crystal, symmetry, system, experiment, theory, remark, result
NaSbTe2, "P4mm, #99", -, -, GGA-PBEsol, -, lowest zone-center optical phonon frequency (negative if imaginary) -56.77 cm^-1
Ga2AlIn2P4As, "Cm, #8", -, -, PBEsol+D3(BJ), doubtful: it includes the strain energy of another functional's geometry, alloy formation enthalpy from the Imm2 parent compounds In2Al3P4As and In2Ga3P4As -1.433 meV/atom
InSrGeH, "P3m1, #156", -, -, r²SCAN, -, average volume per atom 21.9 Å³ per atom
CoZn3N, "P4/mmm, #123", -, -, TM, -, magnetic moment per atom 0.15 μB/atom
AgCoTe4, "P2/m, #10", -, -, r2SCAN+rVV10, -, density of states within about 0.4 eV of the Fermi energy 0.430 states/eV per atom
La3YSc2Se3S3, Cm, -, -, HSE, -, heat of formation -2.12 eV per atom
CsRbThSrS4, P2/m, -, -, HSE, without LO-TO splitting, highest phonon wavenumber at q = 0 (without LO–TO splitting) 290 cm^-1
alpha-MoTe2, -, at 1 GPa, "MoTe2 (P63/mmc): smallest direct gap = 1.06 eV (roughly, as the A exciton's energy, at an unstated temperature, by spectroscopic ellipsometry, on exfoliated multilayer flakes)", HSE, -, theoretical smallest valence-to-conduction band gap at the same k-point 1.440 eV
TiW2Ta2, "C2/m, #12", -, -, r²SCAN, without LO-TO splitting, highest phonon wavenumber at q = 0 (without LO–TO splitting) 221 cm^-1
SrRhNi, Imma, -, -, r²SCAN, -, average volume per atom 17.7 Å³ per atom
Au3Ta2, "Fmmm, #69", -, -, HSE, -, density of states within about 0.4 eV of the Fermi energy 0.512 states/eV per atom
SnIn2Si3O11, "P1, #1", -, -, HSE06+D3(BJ), -, lowest zone-center optical phonon frequency (negative if imaginary) 83.64 cm^-1